Calculated properties

| formula | space group | case | method | remark | result | experiment |
|---|---|---|---|---|---|---|
| PbCd<sub>3</sub>S<sub>3</sub>Se | P4/mmm | lattice fixed to that of Cd<sub>3</sub>HgS<sub>3</sub>Se | r2SCAN meta-GGA | - | electronic density of states near the Fermi level (within about 0.2 eV) 0.115 states/eV per atom | - |
| PdNiCo<sub>3</sub>Fe<sub>5</sub> | Cm | -0.75% strain applied along the [010] axis | DFT (PBEsol) | - | a 11.88 Å; lattice constant b 4.010 Å; c-axis length 4.971 Å; calculated density 9.010 g/cm^3; average nearest-neighbour interatomic distance 2.391 Å; shortest Pd–X distance (X in the first shell) 2.477 Å | - |
| NiPt<sub>2</sub>CoFe<sub>6</sub> | P4mm | at 7.5 GPa | SevenNet-l3i5 (machine-learned potential) | - | volume per atom 12.0 Å³ per atom | - |
| CH7N7O4 | Pc | - | HSE06+D3(BJ) | - | calculated energy gap 3.76 eV | - |
| Mn<sub>4</sub>CrNb<sub>5</sub> | P4/mmm | biaxially strained by -3% in the (001) plane | DFT (PBEsol) | - | a 2.944 Å; c-axis length 15.51 Å; calculated density 9.095 g/cm^3; average nearest-neighbour interatomic distance 2.593 Å; shortest Cr–X distance (X in the first shell) 2.606 Å; longest Cr–neighbour distance in the first coordination sphere 2.606 Å | - |
| Cr<sub>2</sub>La<sub>2</sub>C<sub>3</sub> | C2/m | - | r2SCAN meta-GGA | - | E<sub>form</sub> -0.22 eV per atom | - |
| WBi<sub>6</sub>O<sub>12</sub> | R-3 | - | r2SCAN meta-GGA | - | E<sub>form</sub> -1.57 eV per atom | - |
| NbS<sub>2</sub> | R-3m | - | r2SCAN+D3(BJ) | - | a 3.370 Å; c-axis length 18.13 Å; calculated density 4.387 g/cm^3; average nearest-neighbour interatomic distance 2.473 Å | NbS2 (rhombohedral, R3m): density 4.4 g/cm³ (298 K) |
| BiYbO<sub>4</sub> | I4<sub>1</sub>/amd | - | HSE06 hybrid DFT | - | calculated density 8.345 g/cm^3; average nearest-neighbour interatomic distance 2.020 Å; a 7.166 Å; c-axis length 6.913 Å; average Bi-site bond length (4 nearest neighbors) 1.976 Å | - |
| In4Te2SeS | R3m | +2.25% biaxial strain in the (0001) plane | DFT-LDA | - | strain energy 5.894 meV/atom; avg. in-plane stress (+ = tension) 1.331 GPa | - |
| Zn<sub>2</sub>Ag<sub>3</sub>F<sub>7</sub> | I4/mmm | at 4 GPa | r2SCAN meta-GGA | - | electron effective mass m* 0.43 m_0 | - |
| Mo<sub>2</sub>AgAlO<sub>8</sub> | P-3m1 | - | HSE06+BSE | - | E<sub>b</sub> (lowest direct exciton) 1.787 eV; excitation energy of the lowest-lying bright excitonic state 3.696 eV; real part of the complex refractive index at 589 nm with excitonic effects 2.002 | - |
| Pt<sub>2</sub>Sn<sub>2</sub>TiTe<sub>10</sub> | P3m1 | - | rev-vdW-DF2 | - | electronic density of states near the Fermi level (within about 0.4 eV) 0.538 states/eV per atom | - |
| AlInZrLu | P4mm | - | PET-OMAD-S (machine-learned potential) | - | isotropic shear modulus μ (Hill approximation) 44.60 GPa; Hill Young's modulus E<sub>H</sub> 113.4 GPa; single-crystal elastic constant C11 127.7 GPa; single-crystal elastic constant C12 45.76 GPa; single-crystal elastic constant C13 66.79 GPa; single-crystal elastic constant C33 132.1 GPa | - |
| NbBaS<sub>3</sub> | Pm-3m | biaxially strained by +0.5% in the (001) plane | r2SCAN meta-GGA | - | electronic density of states near the Fermi level (within about 0.2 eV) 0.282 states/eV per atom; strain energy 0.551 meV/atom; avg. in-plane stress (+ = tension) 0.800 GPa | - |
| C<sub>6</sub>N<sub>6</sub>Se<sub>3</sub> | P2<sub>1</sub> | at 2 GPa | PET-OMat-S+D3(BJ) (machine-learned potential) | - | volume per atom 14.1 Å³ per atom | C6N6Se3 (Pbca) at ambient pressure: volume 18.94 Å³/atom (200 K, diffraction) |
| MgAuPd<sub>2</sub> | P4<sub>2</sub>/mmc | lattice fixed to that of Pd<sub>2</sub>AuTl | r2SCAN meta-GGA | - | calculated energy gap 0.00 eV | - |
| CoNi3Cu4 | P-4m2 | - | PET-OMat-S (machine-learned potential) | - | isotropic shear modulus μ (Hill approximation) 68.06 GPa; Hill Young's modulus E<sub>H</sub> 180.7 GPa; single-crystal elastic constant C11 223.8 GPa; single-crystal elastic constant C12 149.8 GPa; single-crystal elastic constant C13 149.0 GPa; single-crystal elastic constant C33 226.0 GPa | - |
| WTaSi<sub>3</sub>C<sub>5</sub> | P3m1 | - | HSE06 hybrid DFT | - | calculated energy gap 0.00 eV | - |
| AgBC<sub>4</sub>PN<sub>3</sub> | R3m | -1.2% strain applied along the [11-20] axis | r2SCAN meta-GGA | doubtful | directionally averaged hole effective mass (harmonic mean) 2.166 m_0 | - |
| Ga<sub>3</sub>Zn<sub>3</sub>Ag<sub>2</sub> | R32 | - | DFT (PBEsol) | without LO-TO splitting | highest phonon wavenumber at q = 0 (without LO–TO splitting) 257 cm^-1 | - |
| orthorhombic CoMnSi | - | - | AM05+SOC | - | electronic density of states near the Fermi level (within about 0.4 eV) 0.741 states/eV per atom; max. atomic spin moment m<sub>s</sub> 2.718 μ_B; magnitude of the largest atomic orbital magnetic moment 0.030 μ_B | ordered moment 2.6 μB (for Mn, at 4.2 K, by neutron diffraction) |
| CdTeMoO<sub>6</sub> | P-42<sub>1</sub>m | +2% strain applied along the [110] axis | rVV10 | - | volume per atom 14.6 Å³ per atom | unstrained CdTeMoO6 (P-421m): volume 14.05 Å³/atom (diffraction) |
| Ge<sub>6</sub>Si<sub>5</sub>C<sub>3</sub> | Cm | at 2 GPa | r2SCAN meta-GGA | - | longest Si–neighbour distance in the first coordination sphere 2.337 Å; ΔV/V<sub>0</sub> -1.708 % | - |
| PtO | Fm-3m | - | DFT-LDA | doubtful: it includes the strain energy of another functional's geometry | E<sub>form</sub> 0.39 eV per atom | PtO (P42/mmc): formation enthalpy -71.2 kJ/mol (298 K) |
| Mg<sub>2</sub>Ba<sub>2</sub>SiGe | Pmc2<sub>1</sub> | - | HSE06 hybrid DFT | - | threshold energy for strong absorption (10 per micrometer) 1.252 eV; spectral reflectance at 589 nm 48.01 %; optical constant n at 589 nm 4.042; Im(ñ) at 589 nm 2.383; optical constant n at 193 nm 0.738; Im(ñ) at 193 nm 1.809 | - |
| InGa4As3Sb2 | R3m | - | r2SCAN+rVV10 | - | electronic density of states near the Fermi level (within about 0.2 eV) 0.022 states/eV per atom | - |
| ZnBa<sub>2</sub>S<sub>3</sub> | Pnma | - | DFT (PBEsol) | - | directionally averaged hole effective mass (harmonic mean) 0.675 m_0 | - |
| Al<sub>3</sub>Ga<sub>5</sub>Se<sub>7</sub>S | P3m1 | at 1.5 GPa | HSE06+D3 | - | ΔV/V<sub>0</sub> -5.532 % | - |
| wurtzite MgSe | P6<sub>3</sub>mc | -1.5% strain applied along the [1-100] axis | rev-vdW-DF2 | - | calculated direct band gap 2.638 eV | unstrained MgSe (zinc blende, F-43m): band gap 4.05 eV (300 K) |
| Ti<sub>2</sub>W<sub>3</sub>Si<sub>2</sub>C<sub>7</sub> | R3m | - | r2SCAN meta-GGA | - | a 3.198 Å; c-axis length 58.00 Å; calculated density 7.636 g/cm^3; average nearest-neighbour interatomic distance 1.967 Å; shortest Ti–X distance (X in the first shell) 1.977 Å; longest Ti–neighbour distance in the first coordination sphere 2.150 Å | - |
| Ta<sub>2</sub>Mg<sub>2</sub>O<sub>7</sub> | C2/m | - | HSE06+BSE | - | median photon energy hν for optical transitions 8.984 eV | - |